Calculated properties

PBE gives YbO (No. 225) (remark: doubtful) a cell volume per atom of 13.3 Å³ per atom. When it is measured, the volume is 14.35 Å³/atom (diffraction).
PBE predicts that Nb (at 5 GPa) has a cell volume per atom of 17.6 Å³ per atom. Experiment gives Nb (Im-3m) at ambient pressure a volume of 18.07 Å³/atom (diffraction).
SevenNet-0 (machine-learned potential) predicts that NaPt3B (P6/mmm) has a cell volume per atom of 15.2 Å³ per atom. Measurements on it find a volume of 14.67 Å³/atom (diffraction).
PET-MAD-S 1.6 (machine-learned potential) predicts that LiSbTe2 (R-3m) has a cell volume per atom of 28.3 Å³ per atom.
MACE-MPA-0 (machine-learned potential) predicts that ordered Si₀.₅Ge₀.₅ (No. 51) (+1.2% biaxial strain in the (100) plane) has a cell volume per atom of 22.1 Å³ per atom.
r²SCAN predicts that PbZnSeTe (R3m) has a cell volume per atom of 29.4 Å³ per atom.
GFN1-xTB (tight binding) predicts that Si₇C₃Ge₄ (No. 44) (at 5 GPa) has a cell volume per atom of 16.5 Å³ per atom.
r²SCAN predicts that MgIn (No. 221) has a cell volume per atom of 22.8 Å³ per atom. Measurements on MgIn (P4/mmm) find a volume of 23.03 Å³/atom (diffraction).
PBEsol gives zincblende MoN a cell volume per atom of 12.2 Å³ per atom. As measured, MoN (P63mc) has a volume of 10.01 Å³/atom (diffraction).
LAK gives CuBiO₂ (No. 71) a cell volume per atom of 17.4 Å³ per atom.
r²SCAN predicts that cubic BaTiO₃ (started as Pmmm) has a cell volume per atom of 12.7 Å³ per atom. Experiment gives it a volume of 12.86 Å³/atom (diffraction).
PBE gives TaNb₂VC₂ (No. 8) (+2.4% uniaxial strain along [100]) a cell volume per atom of 13.5 Å³ per atom.
PET-MAD-S 1.6 (machine-learned potential) gives LiHF₂ (No. 123) a cell volume per atom of 11.1 Å³ per atom.
PBEsol predicts that ordered Sn₀.₂₅Si₀.₇₅ (No. 8) has a cell volume per atom of 23.2 Å³ per atom.
PET-OMat-S (machine-learned potential) gives WMo₂Si₆ (No. 21) (+1% biaxial strain in the (010) plane) a cell volume per atom of 13.8 Å³ per atom.
SevenNet-0 (machine-learned potential) gives ordered CdSe₀.₅Te₀.₅ (No. 166) a cell volume per atom of 26.4 Å³ per atom.